Computed values

r²SCAN+D3(BJ) run on Ca2Pt3Sb in R-3m finished: volume per atom = 19.5 Å³ per atom
r²SCAN+rVV10 run on orthorhombic PdAu₅ in Cmmm finished: volume per atom = 16.8 Å³ per atom
revTPSS run on cubic ordered Mg₀.₇₅Zn₀.₂₅O in Pm3̄m finished: volume per atom = 9.5 Å³ per atom
DFT (r2SCAN) run on tetragonal CsRbLi₂S₂ in P4mm finished: volume per atom = 24.9 Å³ per atom
PET-OMAD-S (machine-learned potential) run on anticotunnite lithia, (001) plane strained biaxially by -2.4% finished: volume per atom = 7.3 Å³ per atom; vs experiment: unstrained Li2O (Fm-3m): volume = 8.22 Å³/atom (diffraction)
DFT (r2SCAN) run on orthorhombic MgIn₂ in Cmmm finished: volume per atom = 24.2 Å³ per atom
r²SCAN+SOC run on monoclinic TaNb₂V₂ in Cm finished: volume per atom = 16.2 Å³ per atom
DFT-PBEsol run on triclinic ZnCoP₂O₇ in P1 (remark: doubtful) finished: volume per atom = 11.1 Å³ per atom; vs experiment: ZnCoP2O7 (P21/c): volume = 10.92 Å³/atom (294 K, diffraction)
DFT-PBEsol run on rhombohedral Au₂AgGa in R3̄m finished: volume per atom = 16.7 Å³ per atom
optB86b-vdW run on B2 CoGa in Pm-3m finished: volume per atom = 11.6 Å³ per atom; vs experiment: volume = 11.92 Å³/atom (diffraction)
DFT-PBEsol run on monoclinic In₄AlGaN₆ in Pm, under uniaxial strain of +1% in the [100] direction finished: volume per atom = 13.9 Å³ per atom
PET-MAD-S 1.6 (machine-learned potential) run on trigonal MgHg₂Zn₃S₆ in P3m1 finished: volume per atom = 22.2 Å³ per atom
HSE06+D3(BJ) run on trigonal HfZr₃S₃Se₅ in P3m1 finished: volume per atom = 22.8 Å³ per atom
r²SCAN+rVV10 run on cubic RhSn₂ in Fm3̄m, (001) plane strained biaxially by -2% finished: volume per atom = 20.8 Å³ per atom; vs experiment: unstrained RhSn2 (I4/mcm): volume = 19.25 Å³/atom (diffraction)
DFT-PBEsol run on hexagonal KYS₂ in P6₃/mmc finished: volume per atom = 25.1 Å³ per atom; vs experiment: KYS2 (R-3m): volume = 25.54 Å³/atom (293 K, diffraction)
r²SCAN+SOC run on LuScZnIn in I4/mmm, +3% biaxial strain in the (110) plane finished: volume per atom = 22.0 Å³ per atom